compound & space group & system & functional & remark & result & experiment \\
\hline
Fe$_{5}$B$_{2}$Si & I4/mcm, #140 & uniaxial strain ε = +0.75% along [001] & DFT-PBEsol & - & density of states within about 0.4 eV of the Fermi energy 0.865 states/eV per atom; spin polarization around the Fermi energy -40.44 %; highest spin magnetic moment among all atomic sites 2.103 Bohr magnetons & - \\
ZrHfAl$_{4}$C$_{5}$ & R3m, #160 & (0001) in-plane biaxial strain of +2.4% & rSCAN & - & density of states within about 0.4 eV of the Fermi energy 0.141 states/eV per atom & - \\
Nb$_{2}$TaCN$_{2}$ & C2/m, #12 & - & DFT-PBE & - & density of states within about 0.4 eV of the Fermi energy 0.430 states/eV per atom & - \\
C3 Ta1 W1 Zr1 & P-3m1 & uniaxial [1-100] strain of -1.6% & DFT-PBE & - & density of states within about 0.4 eV of the Fermi energy 0.319 states/eV per atom & - \\
VNb$_{2}$HfO$_{8}$ & Cmmm, #65 & - & DFT-PBE & doubtful: the average over energy may be far from the value at the Fermi level itself, and can even change the other way & density of states within about 0.4 eV of the Fermi energy 0.391 states/eV per atom & - \\
parkerite-type Bi$_{2}$Pd$_{3}$Se$_{2}$ & - & (010) in-plane biaxial strain of +3% & DFT-r2SCAN & - & density of states within about 0.4 eV of the Fermi energy 0.296 states/eV per atom & - \\
Al$_{8}$CuNi$_{6}$Pt & Pmmm, #47 & - & DFT (LDA) & - & density of states within about 0.4 eV of the Fermi energy 0.342 states/eV per atom & - \\
V$_{2}$Hf$_{3}$Se$_{10}$ & P$\bar{3}$m1, #164 & (0001) in-plane biaxial strain of -3% & PBE+D3(BJ) & doubtful & density of states within about 0.4 eV of the Fermi energy 0.411 states/eV per atom; highest spin magnetic moment among all atomic sites 1.129 Bohr magnetons; energy relative to the unstrained structure 15.96 meV/atom & - \\
ReW$_{2}$TaS$_{8}$ & P2/m, #10 & - & r2SCAN+D3(BJ) & - & density of states within about 0.4 eV of the Fermi energy 0.487 states/eV per atom & - \\
Nb$_{3}$TaIn$_{2}$Ge$_{4}$Sb$_{2}$ & I4mm, #107 & - & r2SCAN+rVV10 & - & density of states within about 0.4 eV of the Fermi energy 0.489 states/eV per atom & - \\
VO & I4/mmm, #139 & strained +5.4% in shear between [110] and [001] & DFT-PBE & - & density of states within about 0.4 eV of the Fermi energy 0.530 states/eV per atom; highest spin magnetic moment among all atomic sites 2.002 Bohr magnetons; energy relative to the unstrained structure -0.832 meV/atom; shear component of the stress tensor -0.414 GPa & - \\
HfTi5N6 & P-6m2 & - & PW91 & - & density of states within about 0.4 eV of the Fermi energy 0.381 states/eV per atom & - \\
HgInO & Cmme, #67 & - & DFT-PBEsol & - & density of states within about 0.4 eV of the Fermi energy 0.351 states/eV per atom; maximum zone-centre vibrational frequency of the computational cell 451.1 cm^-1 & - \\
NiZn$_{2}$H$_{4}$ & Cmmm, #65 & - & DFT-r2SCAN & - & density of states within about 0.4 eV of the Fermi energy 0.100 states/eV per atom & - \\
HfTi2V3N6 & C2/m & - & DFT-PBEsol & - & density of states within about 0.4 eV of the Fermi energy 0.552 states/eV per atom & - \\
FeCuSeTe & Pmm2, #25 & - & rev-vdW-DF2 & doubtful & density of states within about 0.4 eV of the Fermi energy 0.421 states/eV per atom & - \\
FeSb & P63/mmc & spins alternating (0001) planes & WC & - & density of states within about 0.4 eV of the Fermi energy 1.282 states/eV per atom; highest spin magnetic moment among all atomic sites 0.000 Bohr magnetons & - \\
MoHf$_{4}$W$_{3}$Si$_{8}$ & Pm, #6 & keeping the W$_{3}$Ti$_{4}$MoSi$_{8}$ lattice & DFT-PBEsol & - & density of states within about 0.4 eV of the Fermi energy 0.502 states/eV per atom & - \\
Hf1 Nb1 O4 & Pc & in the unit cell of HfVO4 & DFT-PBE & - & density of states within about 0.4 eV of the Fermi energy 0.401 states/eV per atom & - \\
Al$_{3}$Hf$_{3}$C$_{5}$ & P6$_{3}$/mmc, #194 & (0001) in-plane biaxial strain of +1% & optB88-vdW & - & density of states within about 0.4 eV of the Fermi energy 0.085 states/eV per atom & - \\
Ruddlesden-Popper Sr3Mo2O7 & I4/mmm & - & AM05+U & - & density of states within about 0.4 eV of the Fermi energy 0.366 states/eV per atom & - \\
SnGeGaSb3Te8 & Pm & +2.4% uniaxial strain along [010] & PBE+D3(BJ) & - & density of states within about 0.4 eV of the Fermi energy 0.419 states/eV per atom; uniaxial stress (+ tensile, − compressive) 0.861 GPa & - \\
MoW$_{3}$Ge$_{2}$Si$_{6}$ & C2/m, #12 & (100) in-plane biaxial strain of -2% & DFT-r2SCAN & - & density of states within about 0.4 eV of the Fermi energy 0.119 states/eV per atom; energy relative to the unstrained structure 19.27 meV/atom; avg. in-plane stress (+ = tension) -11.54 GPa & - \\
Hf$_{2}$In$_{2}$O$_{5}$Se$_{2}$ & I4/mmm, #139 & pressurized to 4 GPa & r2SCAN+rVV10 & - & density of states within about 0.4 eV of the Fermi energy 0.228 states/eV per atom & - \\
Ni$_{9}$Mo$_{2}$Ti & R3m, #160 & uniaxial strain ε = -0.5% along [0001] & DFT-PBEsol & - & density of states within about 0.4 eV of the Fermi energy 0.888 states/eV per atom; energy relative to the unstrained structure 0.333 meV/atom; uniaxial stress (+ tensile, − compressive) -1.736 GPa & - \\
AlMoTi$_{2}$C$_{2}$ & P6$_{3}$mc, #186 & - & DFT-r2SCAN & - & density of states within about 0.4 eV of the Fermi energy 0.336 states/eV per atom & - \\
AlGa$_{2}$N$_{2}$P & P3m1, #156 & (0001) in-plane biaxial strain of -1.5% & DFT-r2SCAN & - & density of states within about 0.4 eV of the Fermi energy 0.059 states/eV per atom; energy relative to the unstrained structure 5.843 meV/atom; avg. in-plane stress (+ = tension) -4.699 GPa & - \\
Pt$_{2}$GeSi & Pm, #6 & keeping the Ni$_{2}$GeSi lattice & DFT-PBE & - & density of states within about 0.4 eV of the Fermi energy 0.129 states/eV per atom & - \\
Ti$_{2}$TaBa$_{3}$O$_{9}$ & P4/mmm, #123 & uniaxial strain ε = -4.5% along [100] & DFT-r2SCAN & doubtful & density of states within about 0.4 eV of the Fermi energy 0.165 states/eV per atom; spin polarization around the Fermi energy 38.26 % & - \\
CrZr$_{10}$Sb$_{5}$ & I422, #97 & uniaxial strain ε = +2% along [110] & DFT-PBEsol & - & density of states within about 0.4 eV of the Fermi energy 0.845 states/eV per atom; energy relative to the unstrained structure 5.036 meV/atom; uniaxial stress (+ tensile, − compressive) 3.856 GPa & - \\
Cu4O3 & I41/amd & -4.5% biaxial strain in the (001) plane & DFT-PBE & - & density of states within about 0.4 eV of the Fermi energy 0.443 states/eV per atom; spin polarization around the Fermi energy 5.29 %; highest spin magnetic moment among all atomic sites 0.287 Bohr magnetons; energy relative to the unstrained structure 19.21 meV/atom; avg. in-plane stress (+ = tension) -5.401 GPa & unstrained Cu4O3 (I41/amd): ordered moment 0.46 μB (single crystal, for Cu, single-crystal neutron diffraction) \\
B$_{5}$AlSb$_{6}$ & P3m1, #156 & - & DFT-PBE & - & density of states within about 0.4 eV of the Fermi energy 0.102 states/eV per atom & - \\